{"formula": "Ga2BSb3", "sg": "Imm2", "xc": "r²SCAN", "lowest optical phonon at the zone centre (negative if imaginary) [cm⁻¹]": 60.03, "mean lattice thermal conductivity at 300 K [W/(m K)]": 30.80, "mean lattice thermal conductivity at 300 K with a single isotope of each element [W/(m K)]": 31.51}
{"formula": "Ni5InP", "sg": "P4/mmm", "xc": "PBEsol+DMFT", "largest lasting moment of a d shell in the paramagnet [μB]": 0.052, "largest instantaneous moment of a d shell [μB]": 0.985, "mass enhancement of the quasiparticles": 1.366}
{"formula": "Sr6AsN", "sg": "C2/m", "case": "-2% axial strain in the [100] direction", "xc": "r2SCAN+D3(BJ)-ATM", "density of states within about 0.2 eV of the Fermi level [states/eV per atom]": 0.765, "energy relative to the unstrained cell [meV/atom]": 1.762, "uniaxial stress, positive in tension [GPa]": -0.646}
{"formula": "D019 titanium trialuminide", "xc": "N12-SX", "density of states within about 0.2 eV of the Fermi level [states/eV per atom]": 0.412}
{"formula": "RbSrIrH6", "sg": "F-43m", "xc": "r²SCAN", "density [g/cm³]": 4.962, "mean distance to the nearest neighbour [Å]": 1.930, "lattice constant a [Å]": 7.921, "mean distance from the Rb site to its 12 nearest neighbours [Å]": 2.817}
{"formula": "RbKHgO2", "sg": "I4mm", "xc": "r²SCAN", "remark": "without LO-TO splitting", "highest zone-center phonon [cm⁻¹]": 621}
{"formula": "cubic antiperovskite K3OI", "experiment": "volume 29.49 Å³/atom (diffraction)", "xc": "r2SCAN+D4", "volume [Å³ per atom]": 29.4}
{"formula": "NiAuIn", "sg": "Imma", "xc": "SevenNet-0 (machine-learned potential)", "remark": "doubtful: it relaxed to a cell whose proportions differ from the given one's by over 8%", "volume [Å³ per atom]": 18.4}
{"formula": "CaPdCu", "sg": "Imma", "xc": "HSE06", "density of states within about 0.2 eV of the Fermi level [states/eV per atom]": 0.259}
{"formula": "ordered In0.2Ga0.2Al0.6Sb", "sg": "Imm2", "xc": "HSE06", "theoretical smallest direct gap [eV]": 1.281}
{"formula": "CdAlSiN3", "sg": "P21", "case": "-1.5% (100) biaxial strain", "xc": "PBEsol", "remark": "without LO-TO splitting", "highest zone-center phonon [cm⁻¹]": 911}
{"formula": "calcium metatantalate", "sg": "C2/m", "xc": "r²SCAN", "mean distance from Ta to its 5 nearest neighbours [Å]": 1.977}
{"formula": "InB2P2Sb", "sg": "P3m1", "xc": "HISS", "remark": "doubtful", "theoretical band gap [eV]": 0.63}
{"formula": "ordered CaSn0.5Ge0.5Te2", "sg": "P2/m", "xc": "evGW0@r2SCAN", "theoretical smallest direct gap [eV]": 1.750}
{"formula": "Mg2Cd2ZnS5", "sg": "Imm2", "xc": "optB86b-vdW", "theoretical band gap [eV]": 1.94}
{"formula": "CaHgIn2F10", "sg": "P-1", "xc": "DD-r2SCANH", "theoretical band gap [eV]": 7.62}
{"formula": "ZrV2B6", "sg": "P6/mmm", "xc": "PET-OMAD-S (machine-learned potential)", "volume [Å³ per atom]": 8.5}
{"formula": "NbZr3CN3", "sg": "Pmm2", "xc": "PBEsol", "shear modulus (Hill average) [GPa]": 170.2, "Young's modulus (Hill average) [GPa]": 423.1, "Poisson's ratio (Hill average)": 0.243, "longitudinal speed of sound in a polycrystal [km/s]": 8.178, "transverse speed of sound in a polycrystal [km/s]": 4.768, "elastic Debye temperature [K]": 694.4}
{"formula": "HfAg2In", "sg": "P2/m", "xc": "BEEF-vdW", "formation energy [eV per atom]": 0.04}
{"formula": "Nb3B4", "sg": "Immm", "xc": "HSE06", "density of states within about 0.2 eV of the Fermi level [states/eV per atom]": 0.249}
{"formula": "Cs2SrCdCl6", "sg": "Fm-3m", "case": "-0.8% (110) biaxial strain", "xc": "r²SCAN", "lowest optical phonon at the zone centre (negative if imaginary) [cm⁻¹]": -30.27, "mean electronic relative permittivity": 2.740, "long-wavelength refractive index (mean over directions)": 1.655}
{"formula": "TaVIr2", "sg": "I-4m2", "xc": "PET-OMat-S (machine-learned potential)", "volume [Å³ per atom]": 15.1}
{"formula": "RbAg3Te2", "sg": "P-3m1", "case": "+1.6% (0001) biaxial strain", "xc": "RS-DDH", "theoretical band gap [eV]": 2.85}
{"formula": "InGa5As6", "sg": "P31m", "xc": "GFN1-xTB (tight binding)", "remark": "without LO-TO splitting", "highest zone-center phonon [cm⁻¹]": 242}